Simulation summary

Compound  Space group  Case  Method  Remark  Result  experiment
MoW2Ta2  #8  -  PET-OMat-S (machine-learned potential)  -  arithmetic mean of the Voigt and Reuss shear moduli 82.13 GPa; E_VRH 221.3 GPa; polycrystalline Poisson's ratio ν (Hill average) 0.347; longitudinal wave speed cL in a polycrystal 4.640 km/s; polycrystalline shear wave velocity 2.244 km/s; ΘD (elastic) 293.1 K  -
Al3InO6  #146  substitutional Zn on the Al site (Zn_{Al}) (site 1 of 3), 1 out of 12  r2SCAN meta-GGA  -  total magnetization of the cell 1 μB; largest on-site spin moment 0.086 μB  -
La2YLuO6  P3m1  (11-20) surface, 7.6 Å film  MACE-MPA-0 (machine-learned potential)  -  specific surface energy 1.00 J/m^2  -
Sc2AlInN4  P2/m  -  MACE-MPA-0 (machine-learned potential)  -  enthalpy of formation -1.13 eV per atom  -
SrFCl  #194  (11-20) slab, 8.2 Å slab  HSE06@PBE  -  electron affinity 1.20 eV  -
gold  #229  (110) slab, 11.5 Å slab  DFT-LDA  -  work function Φ 5.60 eV  Au (fcc, Fm-3m): work function 5.2 eV (single crystal, (110) face)
GaAl5N6  #157  -  HSE06@PBE  -  calculated Eg 4.95 eV  -
Mg2ZnCl6  -  sheet  HSE06 hybrid DFT  -  VBM depth below vacuum 8.92 eV  -
BiAuTe4  #10  -  GGA-PBE  -  density of states within about 0.2 eV of the Fermi energy 0.381 states/eV per atom  -
YNiAl  P31m  -  rSCAN  -  density of states within about 0.4 eV of the Fermi energy 0.684 states/eV per atom  -
Co2MoVSi2  #115  -  GGA-PBE  -  V/N 13.7 Å^3/atom  -
Ge3C  #156  neutral interstitial H (H_{i}), Ge-rich case, periodic cell with 36 atoms  PET-OMat-S (machine-learned potential)  -  formation enthalpy 0.01 eV  -
Ru2NbSrSi2  #99  substitutional Ti on the Nb site (Ti_{Nb}), 1 out of 4  GGA-PBE  -  unit-cell parameter a 4.094 Å; c-axis lattice parameter 7.166 Å; mean dopant-site bond length (CN = 9) 2.810 Å; lattice volume change on a per-atom basis -0.251 %  -
ZnGaScO4  #160  substitutional Pb on the Sc site (Pb_{Sc}), 1 out of 4  DFT-LDA  doubtful: it includes the strain energy of another functional's geometry  ΔE_sub 7.77 eV  -
boron nitride  -  substitutional Ge on the N site (Ge_{N}) in a sheet, 1 out of 16  GGA-PBEsol  -  ΔE_sub 8.12 eV  -
ReMoS2Te2  #8  -  GGA-PBE  -  density of states within about 0.2 eV of the Fermi energy 0.434 states/eV per atom  -
GeSi3C3Sn  #160  -  GGA-PBE  -  density of states within about 0.2 eV of the Fermi energy 0.124 states/eV per atom  -
fluorite-type cobalt disilicide  -  (111) slab, 15.3 Å slab  GGA-PBE  doubtful: it includes the strain energy of another functional's geometry  specific surface energy 1.43 J/m^2  -
Sb4Se3STe2  #6  -  DFT-LDA  doubtful: it includes the strain energy of another functional's geometry  ΔH_mix relative to Sb2Se2Te (R-3m) and Sb2S2Te (R-3m) 0.036 meV per atom  -
europium monotelluride  #225  (001) slab, 12.7 Å slab  GGA-PBEsol  -  calculated Eg 0.00 eV  bulk EuTe (NaCl structure, Fm-3m): optical gap 2.0 eV (300 K, absorption edge, optical absorption)
Na2TeO3  Pma2  -  HSE06@PBE  -  calculated Eg^dir 4.542 eV  -
MgZrN2  R-3m  (11-20) surface, 6.4 Å film  GGA-PBEsol  -  electron affinity 2.09 eV  -
MgCuSn  F-43m  -  GGA-PBE  -  V/N 20.3 Å^3/atom  volume 20.09 Å³/atom (diffraction)
Ge2SiN4  #122  neutral Si-site vacancy (V_{Si}), 28-atom cell, μi = μi(pure element)  GGA-PBE  doubtful: it includes the strain energy of another functional's geometry  formation enthalpy 10.21 eV  -
ZrSi2  Cmcm  Ga substituting for Si (next to 4 Si and 4 Zr), under +1.2% of biaxial strain in the (001) plane, 1 in 20  PET-OMAD-S (machine-learned potential)  -  ΔE_sub 0.16 eV  -
Hf4CN  Cmmm  (010) surface, 3.8 Å film  GGA-PBE  -  work function Φ 3.63 eV  -
pyrochlore cadmium pyrotantalate  -  neutral Cd-site vacancy (V_{Cd}), 44-atom cell, μi = μi(pure element)  MACE-MPA-0 (machine-learned potential)  -  formation enthalpy 3.76 eV  -
rock salt tantalum(IV) carbide  #225  -  GGA-PBE  -  density of states within about 0.2 eV of the Fermi energy 0.320 states/eV per atom; ⟨vF⟩ 9.457 10⁵ m/s  -
tetragonal lithium indate  -  substitutional Ni on the Li site (Ni_{Li}), 25% Ni doping, +1.2% biaxial strain in the (001) plane  PW91  doubtful: the moment doesn't fit the electron count, so bands are partly filled on this k-mesh  total magnetization of the cell 1.229 μB; largest on-site spin moment 1.134 μB  -
GeSn3O8  #10  -  GGA-PBEsol  -  unit-cell parameter a 4.672 Å; b lattice parameter 3.141 Å; c-axis lattice parameter 9.382 Å  -
CdZrN2  R-3m  (10-10) surface, 3.8 Å film  HSE06@PBE  -  calculated Eg 1.02 eV  -
Bi2Se3  -  neutral Bi vacancy in a sheet, 35-atom cell  PBE+D3  doubtful: the moment doesn't fit the electron count, so bands are partly filled on this k-mesh  total magnetization of the cell 1.883 μB; largest on-site spin moment 0.224 μB  -